Cu<sub>3</sub>In (P-3m1), external pressure of 6 GPa by LDA => volume per atom 13.3 Å3/atom
TlGaSSe (P-6m2), +2% axial strain in the [1-100] direction by PBE+D3(BJ) => average lateral strain -0.550 %
TaWMoP<sub>3</sub> (Cm), -1% (100) biaxial strain by PET-MAD-S 1.6 (machine-learned potential) => E<sub>strain</sub> 3.210 meV atom⁻¹, half-trace of the in-plane stress tensor (compression negative) -3.600 GPa
dicobalt carbide (Co<sub>2</sub>C) (Pnnm), +3.6% (001) biaxial strain by LDA => density of states N(E) averaged over approximately E<sub>F</sub> ± 0.2 eV 1.066 states/eV per atom
TiSi<sub>2</sub>O<sub>6</sub> (C2), +1% (100) biaxial strain by HSE06+D3(BJ)-ATM => calculated E<sub>g</sub> (direct) 6.136 eV
ScMn<sub>2</sub>Sb<sub>2</sub> (P-3m1) by PBEsol => calculated bandgap 0.00 eV
Mn3Sn (P63/mmc), -0.5% biaxial strain in the (0001) plane by PBE => magnetization M 1.30 Bohr magnetons per atom
AgSbI4 (P3m1) by PBE+D3(BJ) (remark: without LO-TO splitting) => highest Γ-point phonon frequency 164 1/cm
Pd<sub>6</sub>GeBi (R-3m) by r2SCAN => unit-cell edge length a 4.508 angstrom, cell length c 22.07 angstrom, mass density 11.80 g/cc, mean nearest-neighbour distance 2.627 angstrom, shortest Bi–X distance (X in the first shell) 2.861 angstrom, longest Bi–X distance (X = first-shell neighbor) 3.128 angstrom
bismuth(III) oxyiodide (BiOI), 2D sheet, uniaxially strained by +3% along a shortest lattice vector by PBE => ionization potential 6.15 eV
AlGa<sub>3</sub>N<sub>4</sub> (Pm) by PBE => ε<sub>s</sub> 10.3
HfMo<sub>3</sub>N<sub>4</sub> (P-3m1) by LDA+SOC (remark: doubtful: it includes the strain energy of another functional's geometry) => E<sub>form</sub> -0.99 eV/atom
NbMo<sub>2</sub>S<sub>3</sub>Se<sub>3</sub>, 2D sheet, in-plane strain: +1%, biaxial by PBE => density of states N(E) averaged over approximately E<sub>F</sub> ± 0.2 eV 0.368 states/eV per atom, E<sub>strain</sub> 2.239 meV atom⁻¹, average in-plane stress (tensile positive) 1.286 N/m
GdYBr6, sheet by PBE => electron affinity χ 5.21 eV
GeBiSbTe4 (R3m) by rVV10 (remark: without LO-TO splitting) => highest Γ-point phonon frequency 162 1/cm
NiAgCu<sub>2</sub> (P2<sub>1</sub>/m), -3% (010) biaxial strain by PET-MAD-S 1.6 (machine-learned potential) => E<sub>strain</sub> 18.96 meV atom⁻¹, half-trace of the in-plane stress tensor (compression negative) -7.745 GPa
Ga4InP3As2 (Cm) by GFN1-xTB (tight binding) => volume per atom 23.3 Å3/atom
Cs<sub>3</sub>NbAl<sub>2</sub>C<sub>3</sub> (P-62m) by PBE (remark: without LO-TO splitting) => highest Γ-point phonon frequency 658 1/cm
FeWS3Se (P3m1) by LDA => magnetization M 0.27 Bohr magnetons per atom
RhCu<sub>3</sub> (Cmmm), +1.5% (001) biaxial strain by PBEsol => density of states N(E) averaged over approximately E<sub>F</sub> ± 0.2 eV 0.733 states/eV per atom, average band velocity magnitude at E<sub>F</sub> 3.825 10⁵ m/s, E<sub>strain</sub> 4.330 meV atom⁻¹, half-trace of the in-plane stress tensor (compression negative) 4.154 GPa
WVSeTe3 (P3m1), -1.2% biaxial strain in the (0001) plane by rev-vdW-DF2 => magnetization M 0.14 Bohr magnetons per atom
Sb<sub>2</sub>SeTe<sub>2</sub>, 2D sheet, in-plane strain: -0.8%, biaxial by WC (remark: doubtful) => electron affinity χ 4.03 eV
Ge2As2O5 (P-3m1) by rev-vdW-DF2 => mass density 5.248 g/cc, mean nearest-neighbour distance 2.212 angstrom, unit-cell edge length a 3.270 angstrom, cell length c 12.82 angstrom, ⟨d⟩ from the As site to its 6 NNs 2.250 angstrom
SiTi (I-4m2) by LDA => density of states N(E) averaged over approximately E<sub>F</sub> ± 0.2 eV 0.405 states/eV per atom, average band velocity magnitude at E<sub>F</sub> 3.942 10⁵ m/s
Sr<sub>2</sub>FeO<sub>3</sub>Cl (P4/nmm), in the ferromagnetic phase by HSE06 => magnetization M 0.71 Bohr magnetons per atom
SnZnO<sub>2</sub> (P2<sub>1</sub>/m) by SevenNet-l3i5+D3(BJ) (machine-learned potential) => E<sub>form</sub> -1.23 eV/atom
zirconium monosulfide (ZrS) (P4/nmm), -1.5% (001) biaxial strain by LDA => volume per atom 16.7 Å3/atom; vs measured: unstrained ZrS (P4/nmm): volume 19.88 Å³/atom (diffraction)
Au<sub>2</sub>Sb (P4/nmm), keeping the Zn<sub>2</sub>Sb lattice by PBEsol => mean nearest-neighbour distance 2.734 angstrom, average distance from the Au site to its first coordination shell 2.867 angstrom
NaMgAs (P4/nmm), -1.5% axial strain in the [001] direction by PBE => E<sub>strain</sub> 1.004 meV atom⁻¹, uniaxial stress σ (positive in tension) -0.827 GPa
NbSn<sub>2</sub> (Fddd), +1.2% axial strain in the [001] direction by vdW-DF2 => calculated bandgap 0.00 eV; vs measured: unstrained NbSn2 (Fddd): band gap 0 eV (a metal, no gap)
In<sub>2</sub>GaSbAs<sub>2</sub> (P3m1) by PBEsol => volume per atom 28.5 Å3/atom
Y<sub>2</sub>InGaO<sub>6</sub> (P-6m2) by GW (G₀W₀@PBEsol) => calculated bandgap 3.85 eV